Compound; Space group; experiment; Theory; Remark; Result
monoclinic Na7Co2O6; C2/c; -; vdW-DF-cx; -; "spin moment of Co 2.35 μB; spin moment of O 0.27 μB"
cubic FeV2O4; -; -; r²SCAN+D4; -; "isotropic shear modulus 67.1 GPa; isotropic Young's modulus 182 GPa; isotropic Poisson's ratio 0.353; elastic constant C11 288 GPa; elastic constant C12 164 GPa; elastic constant C13 164 GPa"
Ba3Dy2P4S16; Pbcn; a = 19.112, b = 10.265, c = 12.602 Å (293 K, diffraction, on the paper's own axes); r²SCAN0; -; "lattice constant a 19.248 Å; lattice constant b 10.335 Å; lattice constant c 12.678 Å"
cubic sodium chlorate; -; volume = 14.12 Å³/atom (diffraction); r²SCAN; -; volume 14 Å³ per atom
zircon gadolinium vanadate; -; -; BEEF-vdW; -; calculated least direct gap 2.92 eV
Cr7C3; Pnma; volume = 9.63 Å³/atom (diffraction); vdW-DF3-opt2; -; volume 9 Å³ per atom
orthorhombic praseodymium scandate; -; PrScO3 (Pnma): static permittivity = 29 (film, along b, microwave microscopy); r²SCAN+D4; -; static permittivity 23
hexagonal Ni2Mo3O8; P63mc; -; RPBE; in its own antiferromagnetic order; net moment 0.0 μB per atom
2H-molybdenum diselenide; -; static permittivity = 17.8 (2H, in the basal plane, infrared reflectivity); PBE+D3; -; static permittivity 15
cubic Li2Pt3B; P4332; a = 6.755 Å (diffraction); r²SCAN+D3; -; lattice constant a 6.750 Å
orthorhombic Cu3SbSe3; Pnma; a = 7.981, b = 10.604, c = 6.834 Å (powder, X-ray diffraction, on the paper's own axes); rVV10; -; "lattice constant a 8.025 Å; lattice constant b 10.577 Å; lattice constant c 7.187 Å"
monoclinic tantalum trichloride (TaCl3); C2/m; -; rVV10; -; net moment 0.0 μB per atom
wurtzite-stannite Cu2CdSiS4; -; volume = 19.24 Å³/atom (diffraction); PBE+D3; -; volume 19 Å³ per atom
AlB2-type niobium diboride; -; formation enthalpy = -59 kcal/mol (298 K); MS2; -; energy of formation -0.7 eV per atom
cubic silver molybdate (Ag2MoO4); Fd-3m; optical gap = 3.38 eV (the highest of five samples, the lowest being 3.30 eV, at an unstated temperature, by diffuse reflectance, on a powder); HSEsol; -; calculated least direct gap 3.52 eV
tetragonal Ba3InS4Cl; I4/mcm; a = 8.361, c = 14.381 Å (296 K, diffraction); GGA-PBEsol; -; "lattice constant a 8.254 Å; lattice constant c 14.326 Å"
orthorhombic TlTaS3; Pnma; a = 9.228, b = 3.503, c = 14.209 Å (diffraction, on the paper's own axes); r²SCAN+D3; -; "lattice constant a 9.207 Å; lattice constant b 3.502 Å; lattice constant c 14.272 Å"
NaCl-type sodium bromide; -; bulk modulus = 20.7 GPa (adiabatic); PET-OMAD, Reuss's bound at 300 K, on a structure that the potential relaxed and DFT didn't; -; bulk modulus 18 GPa
chalcopyrite zinc germanium arsenide; -; transverse speed of sound = 2.73 km/s, Debye temperature = 263 K (from elastic constants); revPBE; -; "longitudinal speed of sound 4.56 km/s; transverse speed of sound 2.69 km/s; Debye temperature 305 K"
orthorhombic ZrGeTe4; Cmc21; volume = 29.04 Å³/atom (150 K, diffraction); vdW-DF3-opt2; -; volume 29 Å³ per atom
KOH; P21/c; volume = 14.04 Å³/atom (diffraction); SCAN; -; volume 13 Å³ per atom
Mn2Mo3O8; P63mc; ordered moment = 4.2 μB (for Mn, 2 K, neutron powder diffraction); LDA; -; "spin moment of Mn 3.63 μB; spin moment of Mo 0.03 μB"
monoclinic RbInS2; C2/c; -; vdW-DF-cx; -; calculated band gap 2.2 eV
Mg4Nb2O9; P-3c1; -; PBE+D3; of the electrons alone, at long wavelengths; "refractive index 2.01; birefringence 0.0208"